ordered ZnSe₀.₅S₀.₅ (space group P4̄m2), biaxially strained by +2% in the (001) plane | PBE+D3(BJ) | lowest zone-center optical phonon frequency (negative if imaginary) 77.11 cm^-1
Nb₃Si (space group Pm3̄m) | PBE (remark: doubtful: the k-mesh, or the interpolation on it, may be too coarse) | average DOS within approximately ±0.2 eV of the Fermi level 0.947 states/eV per atom | average vF 3.044 10⁵ m/s
SrBaZr₂O₆ (space group P4/mmm) | PBE | total-energy difference E − E(ordered Amm2) 1.812 meV/atom
Sr₂PdO₃ (space group Immm), biaxially strained by +1.2% in the (001) plane | revPBE | theoretical bandgap energy 0.2 eV
wurtzite InN (space group P63mc), +1.5% uniaxial strain along [0001] | PET-OMat-S (machine-learned potential) (remark: without LO-TO splitting) | top zone-centre optical mode 529 cm^-1; vs lab value: InN (F-43m): highest zone-centre phonon = 457 cm⁻¹ (film, Raman scattering)
GeSi₂N₄ (space group Pm), biaxially strained by +3% in the (001) plane | PBEsol | electron effective mass 0.39 m0
ordered Ge₁.₅Si₁.₅N₄ (space group Pm), biaxially strained by +1% in the (010) plane | HSE06@PBE | theoretical minimum direct band gap 4.672 eV
InGa₂AlSb₄ (space group Pm) | LDA | volume 30 Å³/atom